crystal & symmetry & method & result & measured \\
\hline
Fe3Al & I4/mmm & r2SCAN meta-GGA & log moment slope with log volume 0.77; hydrostatic bulk modulus 146 GPa & Fe3Al (Fm-3m): bulk modulus 144 GPa (single crystal, single-crystal elastic constants) \\
Co4LaSi4 & I4/m, no. 87 & r2SCAN meta-GGA & volume 14 Å³ per atom & - \\
AlB2-type ScB2 & P6/mmm & r2SCAN meta-GGA & mean Bader charge (Sc) 1.60 e; mean Bader charge (B) -0.80 e & - \\
C9H8ClN9O6 & P-1, no. 2 & r2SCAN+rVV10 & formation energy 0.0 eV per atom & - \\
AuPd3Zr2 & P4mm, no. 99 & r2SCAN meta-GGA & mean Bader basin volume (Zr) 13.1 Å³; mean Bader basin volume (Pd) 19.3 Å³; mean Bader basin volume (Au) 21.4 Å³ & - \\
Nb2Pd9Pt & P4/mmm & r2SCAN meta-GGA & width of hyperbolic range 0.00 eV; mean interband ε2 from 800 to 2500 nm 52 & - \\
Rh4LaSr2Sb3 & P-4m2, no. 115 & r2SCAN meta-GGA & theoretical band gap with spin-orbit coupling 0.00 eV & - \\
YbPbF5 & C2/c, no. 15 & r2SCAN meta-GGA & distance to the next valence band of its spin 0.00 eV; distance to the valence top of the other spin 0.53 eV & - \\
NbLi4RbO5 & P-1, no. 2 & r2SCAN meta-GGA & electrons per atom (filled shells, Rb 4p) 5.9; band centre from the valence band top (filled shells, Rb 4p) -9.58 eV; electrons per atom (filled shells, Nb 4d) 2.6; band centre from the valence band top (filled shells, Nb 4d) -3.20 eV; electrons per atom (filled shells, O 2p) 5.2; band centre from the valence band top (filled shells, O 2p) -1.75 eV & - \\
Sc2LaSi4 & Immm, no. 71 & r2SCAN meta-GGA & formation energy -0.8 eV per atom & - \\
Ba2CuIn4Ga3 & P-4m2 & r2SCAN meta-GGA & formation energy -0.4 eV per atom & - \\
InTiSc2N & P4/mmm, no. 123 & r2SCAN meta-GGA & field gradient Vzz (Sc) -5.89 ×10²¹ V/m²; field gradient's asymmetry (Sc) 0.21; quadrupole coupling size (Sc) 31.3 MHz; highest NQR line (Sc) 6.68 MHz; field gradient Vzz (Ti) -9.15 ×10²¹ V/m²; field gradient's asymmetry (Ti) 0.00 & - \\
W3ZrTl2O12 & R-3m, no. 166 & r2SCAN + SOC & valence spin splitting 0.00 meV; valence spin splitting coefficient α 0.00 eV Å; conduction spin splitting 0.00 meV; conduction spin splitting coefficient α 0.00 eV Å & - \\
InBiFr2I6 & Fm-3m, no. 225 & r2SCAN + SOC & valence spin splitting 0.00 meV; valence spin splitting coefficient α 0.00 eV Å; conduction spin splitting 0.00 meV; conduction spin splitting coefficient α 0.00 eV Å & - \\
AuCo4Sc5 & P4/mmm, no. 123 & r2SCAN meta-GGA & largest spin moment within a sphere 1.29 μB & - \\
La3BiTe2 & P-3m1 & r2SCAN+rVV10 & band centre from the Fermi level (filled shells, Bi 6p) -2.35 eV; electrons per atom (filled shells, Te 5s) 1.6; band centre from the Fermi level (filled shells, Te 5s) -12.23 eV; electrons per atom (filled shells, Te 5p) 4.4; band centre from the Fermi level (filled shells, Te 5p) -4.01 eV & - \\
Zr6Rh5Au & Immm & r2SCAN meta-GGA & states at the Fermi level per eV per atom of its element (Zr 4d) 1.01; states at the Fermi level per eV per atom of its element (Rh 4d) 0.64; states at the Fermi level per eV per atom of its element (Au 5d) 0.13 & - \\
VPaScO6 & C2, no. 5 & HSE06 hybrid DFT & theoretical least direct gap 2.84 eV; theoretical band gap with spin-orbit coupling 2.83 eV & - \\
MnKSbI6 & P312, no. 149 & r2SCAN+U+rVV10 & electron density of states mass 2.1 m_e; effective density of conduction states at 300 K 7.7e+19 per cm³; distance to the next conduction band of its spin 0.00 eV; hole mass 4.6 m_e; hole density of states mass 10 m_e; effective density of valence states at 300 K 8.3e+20 per cm³ & - \\
La2Au3In & Fmmm & r2SCAN meta-GGA & theoretical band gap with spin-orbit coupling 0.00 eV & - \\
Sc3Y2Si4 & Pnma, no. 62 & r2SCAN meta-GGA & states at the Fermi level per eV per atom of its element (Y 4d) 0.97; states at the Fermi level per eV per atom of its element (Sc 3d) 1.23; states at the Fermi level per eV per atom of its element (Si 3p) 0.22 & - \\
PuTb2Rb2S6 & C2/m, no. 12 & r2SCAN+rVV10 & sizes of spin moments without 4f moments (with spin-orbit coupling, Pu) 3.86 μB & - \\
PuCa2NaBr8 & P2/m, no. 10 & r2SCAN+U & mean Bader basin volume (Na) 9.8 Å³; mean Bader basin volume (Ca) 14.1 Å³; mean Bader basin volume (Pu) 21.7 Å³; mean Bader basin volume (Br) 42.2 Å³ & - \\
zirconium disulphide (ZrS2) & R-3m, no. 166 & r2SCAN+rVV10 & mean Bader charge (Zr) 2.19 e; mean Bader charge (S) -1.10 e & - \\